With GGA-PBEsol, we obtain for MgScCu4 (space group F-43m) (+1% uniaxial strain along [111]) a density of states within about 0.2 eV of the Fermi level of 0.531 states/eV per atom, an energy relative to the unstrained cell of 0.828 meV/atom and a uniaxial stress, positive in tension of 1.830 GPa.
Calculations on orthorhombic AgAlTe₂ (silver aluminum telluride) (space group Pmn2₁) with GGA-PBEsol yield a volume of 30.1 Å³/atom. In experiments on AgAlTe2 (I-42d), the volume is 29.31 Å³/atom (diffraction).
With r²SCAN, we obtain for triclinic Cs₃KH₄O₄ (space group P1) (remark: doubtful) a hole mass (harmonic mean over directions) of 2.251 m_e.
Calculations on cubic Y₆AlGaN₂ (yttrium aluminum gallium nitride) (space group Fm3̄m) with GGA-PBEsol yield a volume of 20.9 Å³/atom.